First-principles data

crystal	space group	system	functional	remark	result	expt.
KAuSe2	No. 127	-	r²SCAN+rVV10	-	shear modulus of elasticity 14 GPa; Young's modulus (Y) 36 GPa	-
NaFe2P2	No. 139	-	r2SCAN meta-GGA	-	atomic volume 14.4 Å³/atom	-
K2HgSe4	No. 122	-	r2SCAN meta-GGA	-	mass density 3.09 g/cm^3; energy relative to competing phases 101 meV/atom; cohesive energy (E_coh) 2.41 eV per atom	-
ZrCo3BeB	No. 191	-	r2SCAN meta-GGA	-	B0 186 GPa	-
WICl3	No. 65	-	HSEsol	-	magnetic moment 0.00 Bohr magnetons per atom	-
alpha-PbO	P4/nmm	-	r²SCAN+rVV10	-	B0 34 GPa	bulk modulus 23.1 GPa (powder, high-pressure X-ray diffraction)
Ba2Mn2SnAs4	P-4m2	-	r²SCAN+rVV10	-	energy gain of the FM state over the most stable alternative spin configuration -458 meV per magnetic atom	-
spinel CdCr2Se4	Fd-3m	-	r2SCAN meta-GGA	-	site magnetic moment (max.) 2.96 μB	-
Sr2ZnWO6	No. 14	gap: HSE06, wavelength: 589, thickness: 500	an independent-particle absorption spectrum (r²SCAN, shifted to HSE06's gap)	-	theoretical absorption onset offset E_onset − Eg 0.20 eV; variation of the optical absorption onset with polarisation 0.07 eV; optical absorption coefficient α at 589 nm 0.00 per μm; maximum theoretical power conversion efficiency (PCE) of a solar absorber layer 500 nm thick 0.0 %; n at 589 nm 2.14; birefringence at 589 nm 0.008	-
YPtSb	No. 216	-	r2SCAN meta-GGA	-	magnetic moment 0.00 Bohr magnetons per atom	-
Zr2TiAl	No. 225	-	DFT (PBE)	-	mass density 5.36 g/cm^3; energy relative to competing phases 127 meV/atom; cohesive energy (E_coh) 5.44 eV per atom; D(EF) 0.80 per eV per atom	-
L12 VNi3	Pm-3m	-	r2SCAN meta-GGA	-	magnetic moment 0.00 Bohr magnetons per atom	-
TiVO4	No. 29	-	r²SCAN+U	the magnetic order is undecided	magnetic moment 0.17 Bohr magnetons per atom	-
tetragonal scheelite BiVO4	-	-	r2SCAN meta-GGA	-	atomic volume 12.7 Å³/atom	BiVO4 (Pbcn): volume 13.51 Å³/atom (diffraction)
Er3Ni3AlSi2	Amm2	-	r2SCAN meta-GGA	-	mass density 8.29 g/cm^3; energy relative to competing phases 106 meV/atom; D(EF) 0.56 per eV per atom	-
Fe3Al2Si3	No. 2	-	r2SCAN meta-GGA	-	atomic volume 12.0 Å³/atom	volume 12.54 Å³/atom (293 K, diffraction)
Ti2MnAl	No. 216	-	DFT (PBE)	-	mass density 4.85 g/cm^3; energy relative to competing phases 84 meV/atom; cohesive energy (E_coh) 4.71 eV per atom; D(EF) 0.22 per eV per atom	-
Cs2Ti2BeAs4	No. 132	-	r²SCAN+rVV10	-	shear modulus of elasticity 19.9 GPa; Young's modulus (Y) 50 GPa	-
CaYRh2	P4/mmm	-	r2SCAN meta-GGA	-	magnetic moment 0.00 Bohr magnetons per atom	-
Hf5CuSb3	No. 193	-	HSE06 hybrid DFT	-	theoretical energy band gap 0.00 eV	-
TlBiS2	No. 227	-	DFT (PBE)	-	magnetic moment 0.00 Bohr magnetons per atom	-
alpha-LiAlSiO4	No. 146	start: r²SCAN	GW (G₀W₀@r²SCAN)	-	theoretical energy band gap 8.79 eV	-
CsWF7	No. 160	-	DFT (PBE)	-	magnetic moment 0.00 Bohr magnetons per atom	-
Cs3Co2Al4F21	C2221	-	r²SCAN+rVV10	the magnetic order is undecided	site magnetic moment (max.) 3.11 μB; magnetization 0.11 T; energy gain of the FM state over the most stable alternative spin configuration -1 meV per magnetic atom	-
LaRh2As2	No. 139	-	r2SCAN meta-GGA	-	ΔHf -0.99 eV per atom	-
RbCrF3	No. 152	-	r²SCAN+U+rVV10	-	mass density 4.33 g/cm^3; energy relative to competing phases 42 meV/atom	-
PdCrO2	No. 166	-	r²SCAN+U	-	magnetic moment 0.00 Bohr magnetons per atom	-
LuIr7	No. 225	-	DFT (PBE)	-	ΔHf -0.25 eV per atom	-
Li3TaS4	No. 11	non-spin-polarized	r2SCAN meta-GGA	-	ΔHf -1.28 eV per atom	-
LiCrSe2	No. 227	-	DFT (PBE)	-	atomic volume 18.5 Å³/atom	-
Eu(SCN)2	C2/c	-	r2SCAN meta-GGA	-	magnetic moment 1.00 Bohr magnetons per atom	-
SrMn3O6	No. 162	-	r2SCAN meta-GGA	-	theoretical smallest direct gap 0.61 eV	-